Calculations on Sn3GeO8 (space group No. 47) (-0.5% (010) biaxial strain) with LDA yield a calculated Eg^dir of 0.647 eV.
Calculations on AuCs4I2Cl (space group No. 2) with PET-MAD-S 1.6 (machine-learned potential) yield an arithmetic mean of the Voigt and Reuss shear moduli of 5.15 GPa, a VRH Young's modulus of 13.24 GPa, a ν (Hill average) of 0.286, a polycrystalline P-wave velocity of 2.051 km s⁻¹, an aggregate shear-wave velocity VS of 1.122 km s⁻¹ and a θD from the mean sound velocity of 99.99 K.
Experiment gives SiSe2 (Ibam) a density of 3.65 g/cm³. Calculations on SiSe2 (space group C2/c) with r2SCAN yield a cell length a of 9.259 Å, a b of 16.51 Å, a length of lattice vector c of 9.355 Å, a density ρ of 3.941 g/cm3, a mean NN distance of 2.280 Å and a β (conventional cell) of 118.8 deg.
Calculations on Pb2SeBr2 (space group No. 166) (-3.6% strain applied along the [1-100] axis) with Hartree-Fock yield a calculated E_gap of 7.0 eV.
Measurements on unstrained WZnO4 (P2/c) find a volume of 11.03 Å³/atom (diffraction). With PET-MAD-S 1.6+D3(BJ) (machine-learned potential), we obtain for monoclinic WZnO4 (+2% (010) biaxial strain) a cell volume per atom of 11 A^3/atom.
With WC, we obtain for Fe3Cu (space group Pm-3m) a density of electronic states g(E) within roughly 0.2 eV on either side of the Fermi level of 0.969 states/eV per atom, an avg. Fermi velocity vF of 2.954 10⁵ m/s, a spin polarisation near the Fermi level of 13.83 % and a largest single-site spin moment (m_max) of 1.941 Bohr magnetons.
Calculations on 1T-PtS2 (space group No. 164) (ε_biax = +3% in the (10-10) plane, all other strains zero) with GFN1-xTB (tight binding) yield an energy difference ΔE with respect to the unstrained lattice of -170.3 meV per atom and a direction-averaged in-plane stress σip (positive for tension) of 3.673 GPa.
With HSE06, we obtain for ReNa2F6 (space group No. 164) a largest single-site spin moment (m_max) of 1.512 Bohr magnetons.
Calculations on Rh4Pt (space group No. 87) with HSE06 yield a density of electronic states g(E) within roughly 0.2 eV on either side of the Fermi level of 0.954 states/eV per atom, an arithmetic mean of the Voigt and Reuss shear moduli of 151.7 GPa, a VRH Young's modulus of 387.6 GPa, a C11 of 469.9 GPa, a C12 of 190.3 GPa and a C13 of 209.5 GPa.
With LDA, we obtain for FeCrSrP2 (space group No. 119) (remark: doubtful: it relaxed to a cell whose proportions differ from the given one's by over 8%) a magnetic moment of 0.4 μB per atom.
Calculations on PtZrSSe3 (space group No. 6) with BEEF-vdW yield a bulk modulus B of 20 GPa.
Calculations on Zn3Mn2MgS2Se4 (space group No. 8) with r2SCAN yield an enthalpy of formation of -1.0 eV atom⁻¹.
With HSE06@PBE, we obtain for Ga6PAs5 (space group Cm) (-3% biaxial strain in the (010) plane, other dimensions held) a calculated E_gap of 1.6 eV.
Measurements on C7BrF4N (Pna21) find a volume of 14.34 Å³/atom (180 K, diffraction). With r2SCAN+D3(BJ)+SOC, we obtain for C7BrF4N (space group No. 33) a cell volume per atom of 14 A^3/atom.
Calculations on Al2InScN4 (space group No. 123) with PET-MAD-S 1.6 (machine-learned potential) yield a bulk modulus B of 219 GPa.
Calculations on Sn3Nb2S2Se8 (space group No. 156) with LDA (remark: doubtful: it includes the strain energy of another functional's geometry) yield an enthalpy of formation of -0.5 eV atom⁻¹.